Task: estimate the r2SCAN+rVV10 result for TlTbS2 (space group R-3m).
Answer: electron density of states mass 3.1 m_e, effective density of conduction states at 300 K 1.4e+20 per cm³, distance to the next conduction band 0.02 eV, hole mass 0.36 m_e, hole density of states mass 0.39 m_e and effective density of valence states at 300 K 6.2e+18 per cm³

Q: What does r2SCAN give for Sr5Ca2Zn (space group Pbam)?
A: The density is 2.61 g/cm³.

Task: estimate the r2SCAN result for CaMg8 (space group I4/mmm).
Answer: reflectance (450 nm) 85 %, reflectance (550 nm) 86 %, reflectance (633 nm) 86 % and reflectance (650 nm) 86 %

Task: estimate the r2SCAN result for PdTi6S12 (space group C2/m).
Answer: permittivity at 633 nm (ε1) 6.7 and permittivity at 633 nm (ε2) 14

Q: What does r2SCAN+rVV10 give for SnGeS4 (space group C2/m)?
A: The electrons per atom (filled shells, S 3p) is 4.5 and the band centre from the valence band top (filled shells, S 3p) is -2.12 eV.

Task: estimate the r2SCAN result for Ti2VFe5B2 (space group P4/mbm).
Answer: magnetic moment 0.05 μB/atom

Task: estimate the r2SCAN result for NiZr2N2 (space group I4/mmm) (remark: metallic, and in good metals electrons carry most of the heat).
Answer: bulk over shear modulus 1.73, longitudinal sound speed 7.58 km/s, transverse sound speed 4.33 km/s, mean sound speed 4.81 km/s, Debye temperature 624 K and minimum lattice thermal conductivity 1.7 W/(m K)

Q: What does r2SCAN+rVV10 shifted to the HSE06 gap give for SrOsCl6 (space group R-3m)?
A: The computed onset above band gap is 0.12 eV, the onset of direct absorption at 10 per μm is 2.62 eV, the direct absorption at 589 nm is 0.00 per μm and the efficiency of an ideal solar cell 0.5 μm thick by direct absorption is 15.7 %.

Q: What does r2SCAN give for Ni4Rh2Zn (space group C2/m)?
A: The plasma frequency is 4.48 eV, the rms Fermi velocity is 3.37 ×10⁵ m/s, the resistivity times mean free path is 10.8 ×10⁻¹⁶ Ω m², the lowest plasma frequency is 4.10 eV, the highest plasma frequency is 4.81 eV and the resistivity times mean free path along best axis is 10.2 ×10⁻¹⁶ Ω m².

Q: What does r2SCAN+rVV10 give for K3LiHf2Te6 (space group C2/m)?
A: The quadrupole coupling size (Hf) is 115 MHz and the highest NQR line (Hf) is 24.5 MHz.

Task: estimate the r2SCAN shifted to the HSE06 gap result for Zn4Ta2O9 (space group P-1).
Answer: refractive index at 589 nm (at 7° from b) 2.05, refractive index at 589 nm (at 34° from c) 2.07 and refractive index at 589 nm (at 41° from a) 2.09

Task: estimate the r2SCAN result for Mg2CuSi (space group Amm2).
Answer: interband ε2 (0.5 eV) 31, interband ε2 (0.75 eV) 24, interband ε2 (1 eV) 14, interband ε2 (1.25 eV) 12, interband ε2 (1.5 eV) 15 and interband ε2 (2 eV) 17

Q: What does r2SCAN give for Ba2Mg4Ge3Si (space group P-4m2)?
A: The reflectance (450 nm) is 49 %, the reflectance (550 nm) is 40 %, the reflectance (633 nm) is 34 % and the reflectance (650 nm) is 34 %.

Task: estimate the r2SCAN result for lead titanate (space group C2/c).
Answer: bulk over shear modulus 1.40, longitudinal sound speed 3.57 km/s, transverse sound speed 2.16 km/s, mean sound speed 2.39 km/s, Debye temperature 283 K and minimum lattice thermal conductivity 0.70 W/(m K)
Measurements on PbTiO3 (P4mm) find a Debye temperature of 337 K (polycrystal, calorimetric, specific heat).

Q: What does r2SCAN give for Zr5Fe4Ag (space group P4/mmm)?
A: The electrons per atom (filled shells, Zr 4d) is 3.2, the band centre from the Fermi level (filled shells, Zr 4d) is -2.06 eV, the electrons per atom (filled shells, Fe 3d) is 6.9, the band centre from the Fermi level (filled shells, Fe 3d) is -1.66 eV, the electrons per atom (filled shells, Ag 4d) is 9.7 and the band centre from the Fermi level (filled shells, Ag 4d) is -5.39 eV.

Task: estimate the HSE06 result for TlTaTeO6 (space group P312).
Answer: computed least direct gap 2.49 eV, computed band gap with spin-orbit coupling 2.49 eV and computed least direct gap with spin-orbit coupling 2.49 eV

Task: estimate the r2SCAN result for MnCo4 (space group I4/m).
Answer: states at the Fermi level 0.67 per eV per atom

Q: What does r2SCAN give for Nb2Ni3Si (space group R-3m)?
A: The elastic constant (C11) is 388 GPa, the elastic constant (C12) is 132 GPa, the elastic constant (C13) is 143 GPa, the elastic constant (C33) is 404 GPa, the elastic constant (C44) is 117 GPa and the elastic constant (C14) is -4.3 GPa.

Task: estimate the r2SCAN result for Ti2NbGa (space group Cmcm).
Answer: shear modulus 64.2 GPa, Young's modulus 167 GPa, Poisson ratio 0.30, density 6.55 g/cm³, hydrostatic bulk modulus 138 GPa and universal anisotropy index 0.09

Q: What does r2SCAN give for EuIn2 (space group P63/mmc)?
A: The states at the Fermi level is 0.16 per eV per atom.

Task: estimate the r2SCAN result for YMn2CP (space group Cmcm).
Answer: permittivity at 633 nm (ε1) 4.6 and permittivity at 633 nm (ε2) 17

Task: estimate the r2SCAN with spin–orbit coupling result for 6H-RbMgCl3 (space group P63/mmc).
Answer: valence spin splitting 0.00 meV, valence spin splitting coefficient α 0.00 eV Å, conduction spin splitting 0.00 meV and conduction spin splitting coefficient α 0.00 eV Å

Task: estimate the r2SCAN result for Sr3CaZn8 (space group R3m).
Answer: resistivity times mean free path along worst axis 13.2 ×10⁻¹⁶ Ω m²

Task: estimate the r2SCAN result for Na5AgO4 (space group C2/m).
Answer: electron mass (at 3° from [101]) 0.71 m_e, electron mass (along b) 1.3 m_e and electron mass (at 3° from [10−1]) 7.0 m_e